Calculated properties

[r2SCAN] tetragonal lead(II) bromide in P4_2/mnm: V/N = 38.6 Å3/atom; vs experiment: PbBr2 (Pnma): volume 30.34 Å³/atom (diffraction)
[PBEsol] tetragonal Fe2In2CSe in P4mm, ε_biax = -1.6% in the (001) plane: V/N = 17.0 Å3/atom
[PBEsol] cubic perovskite lanthanum titanium trioxide: V/N = 11.9 Å3/atom; vs experiment: volume 12.05 Å³/atom (diffraction)
[rSCAN] cubic cadmium(II) oxide in F-43m: V/N = 16.2 Å3/atom; vs experiment: CdO (Fm-3m): volume 12.94 Å³/atom (diffraction)